{"compound": "C4F4S3", "space_group": "P-1", "method": "r2SCAN+D3(BJ)", "volumetric mass density [g/cm^3]": 2.106, "average nearest-neighbor distance ⟨d_NN⟩ [angstrom]": 1.486, "a-axis length [angstrom]": 6.886, "b [angstrom]": 7.367, "unit cell dimension c [angstrom]": 7.422, "average F-site bond length (first coordination sphere) [angstrom]": 1.485}
{"compound": "LiSbS2", "space_group": "Pnma", "method": "HSE06+D3", "volumetric mass density [g/cm^3]": 3.720, "average nearest-neighbor distance ⟨d_NN⟩ [angstrom]": 2.420, "b [angstrom]": 3.847, "unit cell dimension c [angstrom]": 15.14, "Li-site bond length averaged over the 4 nearest neighbours [angstrom]": 2.436}
{"compound": "SrBaHfVO6", "space_group": "F-43m", "method": "r2SCAN", "volumetric mass density [g/cm^3]": 7.078, "average nearest-neighbor distance ⟨d_NN⟩ [angstrom]": 2.135, "a-axis length [angstrom]": 8.023, "Hf-site bond length averaged over the 6 nearest neighbours [angstrom]": 2.068}
{"compound": "InB3P4", "space_group": "P-4m2", "method": "r2SCAN", "volumetric mass density [g/cm^3]": 3.886, "average nearest-neighbor distance ⟨d_NN⟩ [angstrom]": 2.063, "a-axis length [angstrom]": 3.373, "unit cell dimension c [angstrom]": 10.18, "B-site bond length averaged over the 4 nearest neighbours [angstrom]": 2.013}
{"compound": "BaSr2CaMg4Co4Cd8", "space_group": "I4/mmm", "method": "r2SCAN", "volumetric mass density [g/cm^3]": 5.419, "average nearest-neighbor distance ⟨d_NN⟩ [angstrom]": 2.659, "a-axis length [angstrom]": 7.098, "unit cell dimension c [angstrom]": 19.28, "Cd-site bond length averaged over the 2 nearest neighbours [angstrom]": 2.519}
{"compound": "Hf6CuGa2", "space_group": "P-62m", "method": "r2SCAN", "volumetric mass density [g/cm^3]": 12.19, "average nearest-neighbor distance ⟨d_NN⟩ [angstrom]": 2.772, "a-axis length [angstrom]": 7.698, "unit cell dimension c [angstrom]": 3.381, "Cu-site bond length averaged over the 6 nearest neighbours [angstrom]": 2.620}
{"compound": "LaPtSn", "space_group": "F-43m", "method": "PBEsol", "volumetric mass density [g/cm^3]": 9.618, "average nearest-neighbor distance ⟨d_NN⟩ [angstrom]": 2.939, "a-axis length [angstrom]": 6.787, "La-site bond length averaged over the 4 nearest neighbours [angstrom]": 2.939}
{"compound": "WMnSe4", "space_group": "C2/m", "method": "rev-vdW-DF2", "volumetric mass density [g/cm^3]": 7.511, "average nearest-neighbor distance ⟨d_NN⟩ [angstrom]": 2.478, "a-axis length [angstrom]": 13.57, "b [angstrom]": 3.393, "unit cell dimension c [angstrom]": 5.899, "conventional unit cell angle β [deg]": 115.5}
{"compound": "ordered Mo2Si0.5Ge0.5", "space_group": "Pmc2_1", "method": "PBEsol", "volumetric mass density [g/cm^3]": 9.135, "average nearest-neighbor distance ⟨d_NN⟩ [angstrom]": 2.604, "a-axis length [angstrom]": 4.199, "b [angstrom]": 7.948, "unit cell dimension c [angstrom]": 5.279, "Mo-site bond length averaged over the 13 nearest neighbours [angstrom]": 2.811}
{"compound": "Pt2NiAl3", "space_group": "Fmmm", "method": "r2SCAN", "volumetric mass density [g/cm^3]": 8.904, "average nearest-neighbor distance ⟨d_NN⟩ [angstrom]": 2.517, "a-axis length [angstrom]": 8.183, "b [angstrom]": 8.195, "unit cell dimension c [angstrom]": 11.79}
{"compound": "Ta3Nb2Fe", "space_group": "Cmmm", "system": "spins alternating (110) planes", "method": "r2SCAN", "volumetric mass density [g/cm^3]": 12.85, "average nearest-neighbor distance ⟨d_NN⟩ [angstrom]": 2.758}
{"compound": "HgPb4SSe4", "space_group": "R3m", "method": "HSE06", "volumetric mass density [g/cm^3]": 6.301, "average nearest-neighbor distance ⟨d_NN⟩ [angstrom]": 2.800, "a-axis length [angstrom]": 4.310, "unit cell dimension c [angstrom]": 67.71, "Pb-site bond length averaged over the 4 nearest neighbours [angstrom]": 2.971}
{"compound": "U2IrC2", "space_group": "I4/mmm", "method": "PBEsol", "volumetric mass density [g/cm^3]": 15.82, "average nearest-neighbor distance ⟨d_NN⟩ [angstrom]": 2.165, "a-axis length [angstrom]": 3.439, "unit cell dimension c [angstrom]": 12.29, "Ir-site bond length averaged over the 2 nearest neighbours [angstrom]": 2.100, "measured": "a = 3.48, c = 12.482 Å (diffraction)"}
{"compound": "La2FeNiO6", "space_group": "R-3", "method": "r2SCAN", "volumetric mass density [g/cm^3]": 7.103, "average nearest-neighbor distance ⟨d_NN⟩ [angstrom]": 2.014, "a-axis length [angstrom]": 5.484, "unit cell dimension c [angstrom]": 13.15, "Fe-site bond length averaged over the 6 nearest neighbours [angstrom]": 1.898}
{"compound": "MnIr2Zn", "space_group": "P4/mmm", "method": "PBEsol", "remark": "not the ground state", "volumetric mass density [g/cm^3]": 16.10, "average nearest-neighbor distance ⟨d_NN⟩ [angstrom]": 2.579, "a-axis length [angstrom]": 2.690, "unit cell dimension c [angstrom]": 7.194, "Mn-site bond length averaged over the 12 nearest neighbours [angstrom]": 2.591}
{"compound": "HfWCN", "space_group": "P3m1", "method": "r2SCAN", "volumetric mass density [g/cm^3]": 14.18, "average nearest-neighbor distance ⟨d_NN⟩ [angstrom]": 2.218, "a-axis length [angstrom]": 3.029, "unit cell dimension c [angstrom]": 11.45, "W-site bond length averaged over the 6 nearest neighbours [angstrom]": 2.217}
{"compound": "HfTa3O6", "space_group": "R-3", "method": "r2SCAN", "volumetric mass density [g/cm^3]": 9.773, "average nearest-neighbor distance ⟨d_NN⟩ [angstrom]": 2.046, "a-axis length [angstrom]": 8.131, "unit cell dimension c [angstrom]": 14.55, "Ta-site bond length averaged over the 5 nearest neighbours [angstrom]": 2.141}
{"compound": "WTlOCl4", "space_group": "C2/m", "method": "r2SCAN+rVV10", "remark": "doubtful: the cells may be in different spin or electronic states, so their differences needn't come from the stated change", "volumetric mass density [g/cm^3]": 5.686, "average nearest-neighbor distance ⟨d_NN⟩ [angstrom]": 2.345, "a-axis length [angstrom]": 11.99, "b [angstrom]": 3.788, "unit cell dimension c [angstrom]": 7.436, "conventional unit cell angle β [deg]": 109.2}
{"compound": "CSe2", "space_group": "P42/mnm", "system": "started as P41212", "method": "HSE06+D3", "volumetric mass density [g/cm^3]": 2.655, "average nearest-neighbor distance ⟨d_NN⟩ [angstrom]": 1.688, "a-axis length [angstrom]": 6.870, "unit cell dimension c [angstrom]": 4.504, "shortest interatomic distance involving C [angstrom]": 1.688}
{"compound": "rock-salt NaCl", "space_group": "Fm-3m", "system": "+0.75% biaxial strain in the (110) plane", "method": "PBEsol", "volumetric mass density [g/cm^3]": 2.177, "average nearest-neighbor distance ⟨d_NN⟩ [angstrom]": 2.808, "smallest first-neighbour distance of sodium [angstrom]": 2.808, "longest Na–neighbour distance in the first coordination sphere [angstrom]": 2.826, "strain along the (110) plane normal [%]": -0.530, "measured": "unstrained NaCl (halite, Fm-3m): density 2.17 g/cm³ (298 K)"}
{"compound": "IrPd2NiSi4", "space_group": "Pm", "method": "r2SCAN", "volumetric mass density [g/cm^3]": 8.553, "average nearest-neighbor distance ⟨d_NN⟩ [angstrom]": 2.366, "a-axis length [angstrom]": 8.106, "b [angstrom]": 3.407, "unit cell dimension c [angstrom]": 8.137, "conventional unit cell angle β [deg]": 95.41}
{"compound": "Zr3WSe6", "space_group": "R-3", "method": "r2SCAN", "volumetric mass density [g/cm^3]": 6.976, "average nearest-neighbor distance ⟨d_NN⟩ [angstrom]": 2.634, "a-axis length [angstrom]": 6.569, "unit cell dimension c [angstrom]": 17.80, "W-site bond length averaged over the 6 nearest neighbours [angstrom]": 2.599}
{"compound": "CsKTeSe", "space_group": "P3m1", "method": "HSE06", "volumetric mass density [g/cm^3]": 3.475, "average nearest-neighbor distance ⟨d_NN⟩ [angstrom]": 3.090, "a-axis length [angstrom]": 5.583, "K-site bond length averaged over the 6 nearest neighbours [angstrom]": 3.475}
{"compound": "SrGe2Br6", "space_group": "C2/m", "method": "r2SCAN+rVV10", "volumetric mass density [g/cm^3]": 4.141, "average nearest-neighbor distance ⟨d_NN⟩ [angstrom]": 2.825, "a-axis length [angstrom]": 17.20, "b [angstrom]": 4.177, "unit cell dimension c [angstrom]": 8.035, "conventional unit cell angle β [deg]": 98.20}
{"compound": "Ca4As2ClI", "space_group": "R-3m", "system": "R-3m order with 20% unlike pairs", "method": "r2SCAN", "volumetric mass density [g/cm^3]": 3.301, "average nearest-neighbor distance ⟨d_NN⟩ [angstrom]": 2.959, "a-axis length [angstrom]": 4.759, "unit cell dimension c [angstrom]": 72.73}
{"compound": "W2Pt2S3Se5", "space_group": "Pm", "method": "r2SCAN+rVV10", "volumetric mass density [g/cm^3]": 8.408, "average nearest-neighbor distance ⟨d_NN⟩ [angstrom]": 2.455, "a-axis length [angstrom]": 6.087, "b [angstrom]": 3.476, "unit cell dimension c [angstrom]": 11.66, "conventional unit cell angle β [deg]": 90.73}
{"compound": "Zn4CdS4Te", "space_group": "I4/m", "method": "r2SCAN", "volumetric mass density [g/cm^3]": 5.595, "average nearest-neighbor distance ⟨d_NN⟩ [angstrom]": 2.482, "a-axis length [angstrom]": 8.267, "unit cell dimension c [angstrom]": 5.469, "Zn-site bond length averaged over the 6 nearest neighbours [angstrom]": 2.637}
{"compound": "InAlB2As4", "space_group": "I-42m", "method": "r2SCAN", "volumetric mass density [g/cm^3]": 5.011, "average nearest-neighbor distance ⟨d_NN⟩ [angstrom]": 2.254, "a-axis length [angstrom]": 5.247, "unit cell dimension c [angstrom]": 11.15, "As-site bond length averaged over the 2 nearest neighbours [angstrom]": 2.177}
{"compound": "PbZn4S3Se2", "space_group": "I4mm", "method": "r2SCAN", "volumetric mass density [g/cm^3]": 5.804, "average nearest-neighbor distance ⟨d_NN⟩ [angstrom]": 2.462, "a-axis length [angstrom]": 3.548, "unit cell dimension c [angstrom]": 32.87, "Zn-site bond length averaged over the 6 nearest neighbours [angstrom]": 2.679}
{"compound": "Ca2Ni2O5", "space_group": "P4/mmm", "method": "r2SCAN", "volumetric mass density [g/cm^3]": 4.643, "average nearest-neighbor distance ⟨d_NN⟩ [angstrom]": 1.999, "a-axis length [angstrom]": 3.668, "unit cell dimension c [angstrom]": 7.378, "Ni-site bond length averaged over the 5 nearest neighbours [angstrom]": 1.857}
{"compound": "Li4ZnP2", "space_group": "R-3m", "method": "r2SCAN", "volumetric mass density [g/cm^3]": 2.045, "average nearest-neighbor distance ⟨d_NN⟩ [angstrom]": 2.394, "a-axis length [angstrom]": 4.351, "unit cell dimension c [angstrom]": 23.04, "Zn-site bond length averaged over the 2 nearest neighbours [angstrom]": 2.191}
{"compound": "CuPd2In2", "space_group": "P-3m1", "method": "r2SCAN", "volumetric mass density [g/cm^3]": 9.231, "average nearest-neighbor distance ⟨d_NN⟩ [angstrom]": 2.686, "a-axis length [angstrom]": 4.368, "unit cell dimension c [angstrom]": 5.509, "Pd-site bond length averaged over the 11 nearest neighbours [angstrom]": 2.798}